Formula  Space group  Case  Functional  Remark  Result  measured
orthorhombic Pd3In intermetallic  Pmmn, no. 59  -  PET-OMat-S (machine-learned potential)  -  heat of formation -0.45 eV/atom  Pd3In (I4/mmm): formation enthalpy = -212.6 kJ/mol, or -0.5509 eV/atom (powder, 320 K, liquid-tin solution calorimetry)
RhPt2Zn  Cmmm  -  BEEF-vdW  -  D(E) averaged from about 0.4 eV below to about 0.4 eV above E_F 0.773 states/eV per atom  -
monoclinic CaMg3Zn intermetallic  P2_1/m, no. 11  (010) slab, 8.5 Å film  r2SCAN  -  E_vac − E_F 3.36 eV  -
monoclinic FeCo6Ga3 intermetallic  P2_1/m, no. 11  (010) slab, 8.0 Å film  vdW-DF-cx  -  E_vac − E_F 4.75 eV  -
tetragonal YLuNi8Cd2 intermetallic  P-4m2, no. 115  -  MACE-MPA-0 (machine-learned potential)  -  cell volume per atom 14.4 A^3/atom  -
monoclinic copper cadmium gallium sulfide (CuCdGaS3)  Cm, no. 8  phosphorus replacing sulfur (next to 2 Cd, 1 Cu and 1 Ga), 1 in 18  LDA  doubtful: it includes the strain energy of another functional's geometry  energy of substitution 1.71 eV  -
MgLa2ZrO6  P21/c  Ba substituting for La, 1 in 8  r2SCAN  -  unit-cell parameter a 5.701 Å; length of lattice vector b 5.789 Å; c lattice constant 9.894 Å; average nearest-neighbor distance at the 8-coordinate dopant site 2.784 Å; change in cell volume per atom 0.900 %  -
perovskite SrIrO3  Pnma, no. 62  -  MS1  -  D(E) averaged from about 0.4 eV below to about 0.4 eV above E_F 0.608 states/eV per atom  -
Sc5SbSe4  Immm  -  r²SCAN+SOC  -  D(E) averaged from about 0.2 eV below to about 0.2 eV above E_F 0.561 states/eV per atom  -
BeCdSe2  Pmc21  (010) surface, 20.9 Å film  PBEsol+D3  doubtful: it includes the strain energy of another functional's geometry  E_surf 0.67 J m⁻²  -
rhombohedral strontium germanide (SrGe2)  R-3m, no. 166  (11-20) slab, 6.2 Å film  HSE06  doubtful: it includes the strain energy of another functional's geometry  E_surf 0.62 J m⁻²  -
orthorhombic CaAuIn intermetallic  Pnma, no. 62  -  PBEsol  -  cell volume per atom 23.3 A^3/atom  volume = 23.72 Å³/atom (diffraction)
1T-ZrS2  P-3m1  -  r²SCAN+rVV10  -  cell volume per atom 22.8 A^3/atom  -
rhombohedral Sc2Ge2Te5  R3m, no. 160  neutral germanium monovacancy (site 2 of 2), 36-atom cell  r²SCAN+SOC  -  D(E) averaged from about 0.4 eV below to about 0.4 eV above E_F 0.228 states/eV per atom  -
cubic TaCr2 intermetallic  Fd-3m, no. 227  bismuth replacing tantalum, 1 in 8  LDA  doubtful: it includes the strain energy of another functional's geometry  energy of substitution 2.46 eV  -
tetragonal Y2VPO8  I-4m2, no. 119  -  r2SCAN  -  unit-cell parameter a 7.030 Å; c lattice constant 6.154 Å  -
rhombohedral magnesium lead tin sulfide (MgPb2Sn2S5)  R3m, no. 160  (11-20) slab, 4.0 Å film  r²SCAN+SOC  -  ionization energy 5.11 eV  -
tetragonal magnesium zinc tungsten nitride (MgZn2WN4)  I-42m, no. 121  -  r²SCAN+rVV10+SOC  -  hole effective mass m_h* harmonically averaged over directions 0.895 m0  -
orthorhombic barium scandium tantalum oxide (Ba2ScTaO6)  Amm2, no. 38  neutral scandium-on-barium antisite defect, 30-atom cell  r2SCAN  -  average displacement of first-nearest-neighbor atoms away from the defect site -0.063 Å; greatest distance moved by any host atom 0.363 Å  -
rhombohedral Au2CuZn4 intermetallic  R-3m, no. 166  neutral zinc monovacancy (13-fold site), 28-atom cell, from the pure elements  LDA  doubtful: it includes the strain energy of another functional's geometry  energy of formation 1.87 eV  -
trigonal Sc3Ir2Co intermetallic  P-3m1, no. 164  -  r2SCAN  -  transverse wave speed c_T in a polycrystalline solid 2.731 km/s; elastic Debye temperature θ_D 357.5 K  -
monoclinic ordered Mg0.875Hg0.125S0.25Te0.75  Pm, no. 6  -  PET-OMat-S (machine-learned potential)  -  cell volume per atom 31.7 A^3/atom  -
argutite (GeO2)  -  boron replacing germanium, 12.5% B  PBEsol  doubtful: the moment doesn't fit the electron count, so bands are partly filled on this k-mesh  calculated widest band gap in the vicinity of the Fermi level 1.827 eV; calculated HOMO-LUMO gap 0.000 eV  undoped GeO2 (rutile, P42/mnm): band gap = 4.68 eV
monoclinic CdAt3  C2, no. 5  neutral astatine monovacancy (site 1 of 4), 32-atom cell  HLE17  -  total spin magnetic moment of the cell 1.011 μ_B; maximum site-projected spin moment 0.115 μ_B  -